gamma-copper(I) bromide (space group #216), structure relaxed at the r²SCAN level by LC-ωPBE → theoretical band gap 7.07 eV; vs experimental value: band gap = 3.0 eV (zincblende, direct, approximate)
CdBiO2Cl (space group #11), at the r2SCAN+rVV10 geometry by r²SCANh → theoretical band gap 4.18 eV
antifluorite potassium oxide by r²SCAN+D3 → theoretical band gap 2.34 eV
IrS2 (space group Pnma) by revPBE+D3 → theoretical band gap 0.55 eV; vs experimental value: optical gap = 0.9 eV (orthorhombic, polycrystal, p-type)
yttrium platinum antimonide (space group #216) by r²SCANh → theoretical band gap 0.93 eV; vs experimental value: band gap = 0.16 eV (high-temperature resistivity)
tetragonal CsPb2Br5 (space group I4/mcm), on the r2SCAN+rVV10 structure by HSE06 hybrid DFT → theoretical band gap 3.87 eV; vs experimental value: optical gap = 3.4 eV (tetragonal layered, single crystal, UV-vis absorption)
yttrium manganite (space group #185) by r²SCAN+D3 → theoretical band gap 1.00 eV; vs experimental value: optical gap = 1.35 eV (powder, absorption edge)
Ba2CuTeO6 (space group C2/m) by r²SCAN+U → theoretical band gap 1.85 eV
CsSbS2 (space group #14), at the r2SCAN+rVV10 geometry by an optimally tuned hybrid with spin-orbit coupling → theoretical band gap 3.06 eV
tetragonal bismuth oxychloride (space group #129) by optB88-vdW → theoretical band gap 2.64 eV; vs experimental value: band gap = 3.2 eV (tetragonal)
rubidium iron molybdate (space group #164) by HSEsol → theoretical band gap 3.88 eV
HgSb4S8 (space group C2/c), on the r2SCAN+rVV10 structure by HSE06 hybrid DFT → theoretical band gap 1.73 eV; vs experimental value: band gap = 1.68 eV (powder, diffuse reflectance absorption edge)
2H-tungsten diselenide, at the r2SCAN+rVV10 geometry by HSE06 with spin-orbit coupling → theoretical band gap 1.41 eV; vs experimental value: band gap = 1.2 eV (indirect)
witherite (barium carbonate) (space group #62) by r²SCAN+D4 → theoretical band gap 5.00 eV
powellite (calcium molybdate), structure relaxed at the r²SCAN level by G0W0 from r²SCAN → theoretical band gap 5.68 eV; vs experimental value: band gap = 4.76 eV (single crystal, optical absorption edge)
wurtzite cadmium sulfide by revPBE+D3 → theoretical band gap 1.36 eV; vs experimental value: band gap = 2.42 eV (wurtzite, at Γ)